TaW (space group Fd-3m) | r2SCAN | shear modulus 75 GPa | Young's modulus 206 GPa
Ag₇CdLi₄ (space group P1̄, #2) | r2SCAN | net moment 0.00 μB per atom
Er₂Ge₅Ru₃ (space group Ibam, #72) | r2SCAN | bulk modulus 152 GPa
Mg₃N₄W (space group Pmn2₁, #31) | r2SCAN | density-of-states mass of the electrons 9.09 mₑ | density-of-states mass of the holes 4.34 mₑ | electrons' least distance to the next band, among the states near their edge 0.00 eV | electron mass in the lightest direction 2.73 mₑ | electron mass in the heaviest direction 6.42 mₑ | distance from the electrons' edge to the other spin's 0.00 eV
Sr2Bi2Te5 (space group P-3m1) | vdW-DF-cx | energy of formation -0.88 eV per atom
Pd₁₅Se₃₂W (space group P1̄, #2) | r2SCAN | density 7.17 g/cm³ | energy above competing phases 64 meV/atom | cohesive energy 3.41 eV/atom | states at Fermi level 0.17 per eV per atom
CuPb₁₁Sn₄Te₁₆ (space group P1, #1) | HSEsol | energy of formation -0.36 eV per atom
Al₂NbTi₃(112̄0) slab (space group P3̄m1, #164) | r2SCAN (remark: on (11−20), N next to Nb and Ti, H to Ti) | barrier to splitting adsorbed NH3 in r2SCAN 0.55 eV | transition-state energy for splitting NH3 in r2SCAN -0.453 eV
orthorhombic CaGeO₃ perovskite | r²SCANh | calculated least direct gap 3.88 eV | calculated band gap with spin-orbit coupling 3.83 eV | density 5.21 g/cm³ | energy above competing phases 64 meV/atom [observed: density = 5.17 g/cm³ (perovskite)]
Co₄Ga₃V (space group I4/mmm, #139) | r2SCAN (remark: the magnetic order is undecided) | largest atomic moment 1.05 μB | magnetisation 0.00 T | size of the spin polarisation at Fermi level 0.00 % | lead of parallel spins over the best other order -3 meV per magnetic atom
LaO₄V (space group I4₁/a, #88) | HSE06 | calculated band gap 4.79 eV [observed: LaO4V (monoclinic monazite, P21/c): band gap = 3.5 eV (powder)]
BBeZr (space group P6̄m2, #187) | r2SCAN | net moment 0.00 μB per atom
CaY₄Zn₅ (space group P4/mmm, #123) | r2SCAN | bulk modulus 58 GPa
CuTa3O8 (space group P21/c) | r2SCAN | bulk modulus 149 GPa
Mg₃O₈V₂ (space group Cmce, #64), start: r²SCAN | G₀W₀@r²SCAN | least direct gap by G0W0 from r2SCAN 5.89 eV | excess of the least direct gap over the band gap by G0W0 from r2SCAN 0.00 eV [observed: optical gap = 3.85 eV (fundamental absorption boundary, optical absorption)]
YTi7Nb8C16 (space group P-1) | PBEsol | shear modulus 201 GPa | Young's modulus 486 GPa
Al8Sb7N (space group C2) | r²SCAN+rVV10 | density 4.36 g/cm³ | energy above competing phases 139 meV/atom | cohesive energy 3.67 eV/atom
NNb₁₂O₄₂Sr₁₄ (space group P1, #1), spin-paired calculation | r2SCAN | volume 13.1 Å³ per atom
Be₂S₃Zn(110) slab (space group Cmc2₁, #36) | r2SCAN | surface energy 0.58 J/m²
AgIn₃Sb₂Te₂(100) slab (space group P4̄m2, #115), slab: large | the study of adsorption in HSE06 (starting from r²SCAN+rVV10's structures) | adsorption energy of H by HSE06 0.36 eV
AsBaLi (space group P6̄m2, #187) | r²SCAN+rVV10 (remark: another defect is cheaper) | energy of the cheapest swap of two unlike atoms 2.92 eV
ordered ZnSe₀.₉₃₇₅S₀.₀₆₂₅ (space group Cm, #8) | r²SCANh | net moment 0.00 μB per atom
CuGd₂KSe₄ (space group Cmcm, #63) | r²SCAN+rVV10 | largest atomic moment 6.97 μB | magnetisation 0.00 T | lead of parallel spins over the best other order -4 meV per magnetic atom
FNTi (space group Pmmn, #59) | optB86b-vdW | volume 11.6 Å³ per atom